Computed values

Q: What does LDA give for BO2SeY in Cmc21, orthorhombic?
A: The calculated band-gap energy is 2.2 eV.
Experiment gives BO2SeY (Cmc21) a band gap of 3.45 eV (optical).

Task: estimate the optB88-vdW+SOC result for Fe2MgY3 in P4/mmm, tetragonal.
Answer: calculated band-gap energy 0.0 eV

Q: What does PBEsol give for BCu2InSe4 in I-4, tetragonal?
A: The calculated band-gap energy is 0.6 eV.

Q: What does HSEsol give for Cl4CuSr in I4/mcm, tetragonal (remark: not the ground state)?
A: The calculated band-gap energy is 2.2 eV.

Q: What does HSE06 give for RbNbO3 (rubidium niobate) in P4mm, tetragonal (in the unit cell of KNbO3)?
A: The calculated band-gap energy is 2.9 eV.

Task: estimate the LDA result for AlIn4P4Sb in Imm2, orthorhombic (-0.75% [010] uniaxial strain).
Answer: calculated band-gap energy 0.2 eV

Task: estimate the HSE06 result for BaSnF6 in R-3m.
Answer: calculated band-gap energy 7.5 eV

Q: What does BLYP give for YGa2 in P6/mmm?
A: The calculated band-gap energy is 0.0 eV.
As measured, it has a band gap of 0 eV (C32, a metal, no gap).

Task: estimate the PBEsol result for zinc-blende gallium(III) nitride in F-43m, cubic (+2.4% biaxial strain in (110), no Poisson relaxation).
Answer: calculated band-gap energy 1.3 eV
When unstrained GaN (zincblende, F-43m) is measured, the band gap is 3.3 eV (0 K, direct).

Task: estimate the HSE06 result for MgSiO3 in R32 (at 8 GPa).
Answer: calculated band-gap energy 7.6 eV
Experimentally, MgSiO3 (enstatite, Pbca) at ambient pressure has a band gap of 8.8 eV (300 K, normal-incidence specular reflectance).

Q: What does HSE06 give for AgCdPtZn in P4mm, tetragonal (in the unit cell of PtAuAgZn)?
A: The calculated band-gap energy is 0.0 eV.

Task: estimate the r2SCAN result for Ba2CaSnTe4 in P2/m, monoclinic.
Answer: calculated band-gap energy 1.8 eV

Task: estimate the M06-SX result for RuTi2Zn in P4/mmm, tetragonal (+2% [001] uniaxial strain).
Answer: calculated band-gap energy 0.0 eV

Q: What does HSE12s give for PdNb2S4Se2 in C2/m (+1% uniaxial strain along [010], other dimensions held)?
A: The calculated band-gap energy is 0.0 eV.

Task: estimate the HSE06 result for Al6As5P in P-4m2, tetragonal (pressurized to 1 GPa).
Answer: calculated band-gap energy 2.0 eV

Q: What does PBEsol+DMFT give for τ-manganese aluminum in P4/mmm, tetragonal (+0.5% [100] uniaxial strain)?
A: The calculated band-gap energy is 0.0 eV.